HSE06 gives ordered Hg0.5Zn0.5Se0.5Te0.5 in #156 a calculated bandgap energy of 0.67 eV.
r2SCAN+D4 gives alpha-lithium metaaluminate(11-20) in #166 (7.0 Å thick layer) a CBM depth below vacuum of 2.00 eV.
PBE0@PBE predicts that a 2D form of BiSb3Se2Te4 in #8 (2-layer stack) (remark: doubtful) has a CBM depth below vacuum of 4.08 eV.
PBE+D3(BJ) predicts that a 2D form of ordered Sb2Se1.5Te1.5 in #6 (2-layer stack) has an average nearest-neighbour interatomic distance of 2.915 Å, a vertical distance between the top and bottom atoms of 17.02 Å and an average spacing between neighboring layers of 9.747 Å.
PBE predicts that Sr_Na in sodium hydride in #139 (+1% (001) epitaxial strain, dopant fraction 1/16) has an a of 3.455 Å, a c of 4.917 Å, an avg. dopant–NN distance (6 neighbors) of 2.480 Å and a change in average atomic volume of 2.686 %.
PW91 gives SnIn4(0 1 0) in #12 (7.1 Å thick layer) a work function of 4.04 eV.
MS2 predicts that a 2D form of gold monobromide in #138 (4-layer stack) has an electron band mass of 0.68 m₀.
HSE06@PBE gives anatase hafnium dioxide in #141 a calculated bandgap energy of 6.28 eV. As measured, HfO2 (amorphous) has a band gap of 5.7 eV (electron energy loss spectroscopy).
PBEsol gives Pb_Ga in a sheet of gallium(II) selenide (in-plane biaxial strain ε = +2%, substitution fraction 1/18) a substitutional energy of 1.59 eV.
PBE gives Mn3Cd2Te5(11-20) in #160 (6.8 Å thick layer) (remark: not the ground state; doubtful: it includes the strain energy of another functional's geometry) an E_surf of 0.33 J/m².
PBEsol+D3(BJ) gives Mg_i[0] in h-magnesia in #194 (O-rich case, periodic cell with 32 atoms) (remark: doubtful: it includes the strain energy of another functional's geometry) an energy of formation of 10.60 eV.
PW91 gives RhCuAl4 in I422 a density of electronic states g(E) within roughly 0.4 eV on either side of the Fermi level of 0.421 states/eV per atom.
r2SCAN+D3(BJ)-ATM predicts that AlAsN2O(0 1 0) in #9 (8.7 Å thick layer) has a calculated bandgap energy of 2.58 eV.
SevenNet-0+D3(BJ) (machine-learned potential) predicts that Cd4ZnMgO6 in #5 has an isotropic shear modulus μ (Hill approximation) of 22.51 GPa, a VRH Young's modulus of 63.13 GPa, a maximum phonon frequency at Γ (simulation cell) of 512.6 cm⁻¹ and a ΔH_mix relative to MgZn5O6 (C2) and MgCd5O6 (C2) of 5.857 meV per atom.
PBEsol gives F_O (6-fold site) in tetragonal perovskite strontium hafnium oxide (substitution level 1/18) a substitutional energy of 1.75 eV.
MACE-MPA-0 (machine-learned potential) gives PdCoGe2 in #4 a lowest zone-center optical phonon frequency (negative if imaginary) of 70.54 cm⁻¹.
r2SCAN+SOC predicts that Sb substituting for Ge (site 1 of 3) in SnSi5C3Ge3 in P1 (1 in 6) has a density of electronic states g(E) within roughly 0.4 eV on either side of the Fermi level of 0.128 states/eV per atom.
r2SCAN+rVV10 predicts that Cd_Te[0] (site 2 of 3) in ordered Cd0.5Zn0.5Se0.5Te0.5 in #8 (24-atom supercell) has a calculated energy gap between occupied and unoccupied states of 0.000 eV.
PBE predicts that SnSiO4 in C2221 has a harmonic average of the effective mass of holes over crystal directions of 4.043 m₀, an isotropic shear modulus μ (Hill approximation) of 17.36 GPa and a VRH Young's modulus of 36.02 GPa.
PBE gives copper in #225 an atomic volume of 12.1 Å³ per atom. Experimentally, it has a volume of 11.58 Å³/atom (diffraction).
PBEsol+D3 gives CdCaF4(1 0 0) in #59 (5.8 Å thick layer) an E_surf of 0.91 J/m².
PBE+D3(BJ) predicts that the (010) surface of SnGeO4 in P21212 (7.7 Å film) has a CBM depth below vacuum of 6.03 eV.
HSE06@PBE gives a 2D form of ordered GeS0.5Se0.5 in #26 (4-layer stack) (remark: doubtful) a CBM depth below vacuum of 3.66 eV.
PET-MAD-S 1.6+D3(BJ) (machine-learned potential) gives a 2D form of PtSnS4 in #10 (4-layer stack) an energy of cleavage of 0.40 J/m².